Computed values

| compound | space group | case | method | remark | result | lab value |
|---|---|---|---|---|---|---|
| fcc Co | - | neutral H at an interstitial site (H_i), pure-element reservoirs, 27-atom supercell | PBEsol | - | defect formation energy -0.06 eV | - |
| Hf3S5Te | Cm | sheet, 2 layers | r2SCAN+rVV10 | doubtful | ionization potential 5.12 eV | - |
| rock-salt HfC | Fm-3m | (001) surface, 11.6 Å film | PBE | - | work function 4.12 eV | HfC (Fm-3m): work function 3.47 eV (298 K) |
| Si2GeN4 | P21/m | (010) surface, 5.9 Å film | LDA | - | ionization potential 6.43 eV | - |
| Ni | Fm-3m | - | LDA | - | net moment 0.60 μB per atom | saturation moment per atom 0.6 μB (fcc) |
| zinc-blende GaAs | F-43m | - | PBEsol | - | volume 23.0 Å³ per atom | volume 22.59 Å³/atom (diffraction) |
| Ge5Si3 | R3m | - | PBEsol | - | lattice constant a 3.943 Å; lattice constant c 77.19 Å | - |
| monoclinic GePt2Si | P21/m, #11 | - | BLYP | - | density of states within about 0.2 eV of the Fermi level 0.263 states/eV per atom | - |
| O2Ti | - | film with its surfaces parallel to the (101) planes, approximately 10 Å thick | PBEsol | - | electron affinity 4.65 eV | - |
| half-Heusler AuMgSn | - | neutral Mg vacancy (V_Mg), supercell of 24 atoms | PBEsol | doubtful | density of states within about 0.4 eV of the Fermi level 0.375 states/eV per atom | - |
| trigonal C5GeSi4 | P3m1, #156 | neutral Ge-on-Si antisite (Ge_Si) (site 4 of 4), pure-element reservoirs, 40-atom supercell | MS2 | doubtful: it includes the strain energy of another functional's geometry | defect formation energy 1.14 eV | - |
| trigonal BInP2 | P3m1, #156 | neutral In-on-B antisite (In_B), pure-element reservoirs, 36-atom supercell | r2SCAN | - | defect formation energy -1.29 eV | - |
| hexagonal F6Na2Th(10-10) surface | P-62m, #189 | film thickness 20.7 Å | HSE06 | - | calculated smallest direct gap 8.658 eV | - |
| trigonal In2PSb(11-20) surface | P3m1, #156 | film thickness 17.8 Å | r2SCAN | - | electron affinity 4.30 eV | - |
| Y2Sc4AlInN8 | Fmmm | - | AM05 | - | hole mass (harmonic mean over directions) 0.410 m_e | - |
| orthorhombic CuS2 | Pnnm, #58 | - | PBE | - | density of states within about 0.4 eV of the Fermi level 0.437 states/eV per atom | - |